Computed values

| Formula | Symmetry | System | observed | Theory | Remark | Result |
|---|---|---|---|---|---|---|
| CNNbZr | R3m | - | - | PBE | - | average volume per atom 11.8 Å^3/atom |
| chalcopyrite AgGaS2 | I-42d | - | band gap 2.64 eV (300 K, direct, absorption) | PBEsol | - | calculated min. direct gap 0.830 eV |
| Li2IrO3 | C2/m | +3% uniaxial strain along [001], other dimensions held | - | PBEsol | - | magnetic moment per atom 0.17 Bohr magnetons per atom |
| KLiSe | P4/nmm | - | a = 4.517, c = 7.241 Å (diffraction) | PBEsol | - | lattice parameter a 4.458 Å; unit cell dimension c 7.186 Å; crystallographic density Dx 2.907 g/cm³; average nearest-neighbour interatomic distance 2.850 Å; smallest first-neighbour distance of lithium 2.625 Å; maximum distance from Li to its first-shell neighbors 2.625 Å |
| AsBrHg₂ | P3m1 | - | - | PET-MAD-S 1.6 (machine-learned potential) | - | lowest optical-branch frequency at the BZ center (negative for an imaginary mode) 12.16 cm^-1 |
| BiGeScTe₄ | Cmme | - | - | PET-OMat-S (machine-learned potential) | - | average volume per atom 32.1 Å^3/atom |
| InN₄Sc₂Y | Pmm2 | +2% biaxial strain in the (001) plane, other dimensions held | - | WC | - | hole effective mass (harmonic mean over directions) 0.344 m0 |
| bct Sn | I4/mmm | -3.6% uniaxial strain along [100] | - | AM05 | doubtful | elastic strain energy 3.721 meV per atom |
| Au₁₀CdSn | C2 | +1.5% biaxial strain in the (001) plane | - | rev-vdW-DF2 | - | electronic density of states near the Fermi level (within about 0.4 eV) 0.284 states/eV per atom |
| MgZn6O7 | C2/m | - | - | PBEsol | - | smallest first-neighbour distance of zinc 2.126 Å; maximum distance from Zn to its first-shell neighbors 2.148 Å |
| MoO₆W | - | free-standing 2D crystal, -3% biaxial strain in its plane | - | HSE06 | - | calculated VBM–CBM gap 1.05 eV |
| SiGeO4 | Cmmm | on the lattice of SiSnO4 | - | PBEsol | - | average nearest-neighbour interatomic distance 1.893 Å; Ge-site bond length averaged over the 6 nearest neighbours 1.976 Å |
| Ba₂InSe₅Y | Cmc2₁ | - | volume 29.37 Å³/atom (153 K, diffraction) | MACE-MPA-0 (machine-learned potential) | - | average volume per atom 31.1 Å^3/atom |
| GePb₂Si₅ | Cmm2 | +0.8% uniaxial strain along [001] | - | PBE | - | average volume per atom 25.5 Å^3/atom |
| K2ZnSiSe4 | I-4 | - | - | PET-MAD-S 1.6 (machine-learned potential) | - | bulk elastic modulus 28 GPa |
| La₂O₆RuSc | P4/mmm | at 6 GPa | - | PBEsol | - | magnetic moment per atom 0.06 Bohr magnetons per atom |
| LaO₆V₂Y | P-3m1 | - | - | SevenNet-l3i5 (machine-learned potential) | - | average volume per atom 14.0 Å^3/atom |
| wurtzite BN | - | -3% biaxial strain in the (10-10) plane | - | r2SCAN | - | lowest optical-branch frequency at the BZ center (negative for an imaginary mode) 488.1 cm^-1 |
| Sn2Si3Ge5 | I-4m2 | -1.2% biaxial strain in the (001) plane | - | rSCAN | doubtful | elastic strain energy 2.912 meV per atom |
| FeMnPdPt | Pmmm | - | - | WC | not the ground state | calculated VBM–CBM gap 0.00 eV |
| Bi₂CdMg₂ | P-3m1 | - | - | PBEsol | - | electronic density of states near the Fermi level (within about 0.2 eV) 0.290 states/eV per atom |
| AgAu | P-6m2 | - | - | SCAN | - | calculated VBM–CBM gap 0.00 eV |
| Hf₂N₅Nb₃ | I4/mmm | - | - | SCAN | - | electronic density of states near the Fermi level (within about 0.2 eV) 0.389 states/eV per atom |
| Ag₃Pd₃Sn₂ | Pmm2 | +4.5% shear strain between [010] and [100] | - | PBEsol | - | electronic density of states near the Fermi level (within about 0.2 eV) 0.417 states/eV per atom |
| Ag | Fm-3m | - | a = 4.08 Å (cubic, 300 K), density 10.49 g/cm³ (at STP) | PBEsol | - | lattice parameter a 4.052 Å; crystallographic density Dx 10.77 g/cm³; average nearest-neighbour interatomic distance 2.865 Å |
| tetragonal BaTiO3 | P4mm | - | formation enthalpy -394.8 kcal/mol | r2SCAN | doubtful: it includes the strain energy of another functional's geometry | heat of formation -3.45 eV atom⁻¹ |
| MnO₄Sr₂ | I4/mmm | +3.38% shear strain between [100] and [001] | - | LDA | - | average nearest-neighbour interatomic distance 2.047 Å; smallest first-neighbour distance of oxygen 1.855 Å; maximum distance from O to its first-shell neighbors 1.928 Å |
| Al₂AsP | R3m | - | - | GFN1-xTB (tight binding) | - | shear modulus (VRH average) 32.70 GPa; E_VRH 84.60 GPa; elastic stiffness c11 120.2 GPa; elastic stiffness c12 46.61 GPa; elastic stiffness c13 38.16 GPa; elastic stiffness c33 128.7 GPa |
| NbSi₄TiW₂ | Pmm2 | +2.4% uniaxial strain along [100], other dimensions held | - | PBE | - | electronic density of states near the Fermi level (within about 0.2 eV) 0.502 states/eV per atom; elastic strain energy 5.659 meV per atom; σ_uniaxial (tensile > 0) 5.014 GPa |
| cubic TeZn | - | - | band gap 2.26 eV (298 K) | HSE06@PBE | - | calculated min. direct gap 1.901 eV |
| BeSe₂Sn | R-3m | - | - | MS2 | - | calculated VBM–CBM gap 0.00 eV |
| AlCNbTi | P-3m1 | -1.2% uniaxial strain along [1-100] | - | LDA | doubtful: the k-mesh, or the interpolation on it, may be too coarse | electronic density of states near the Fermi level (within about 0.2 eV) 0.290 states/eV per atom |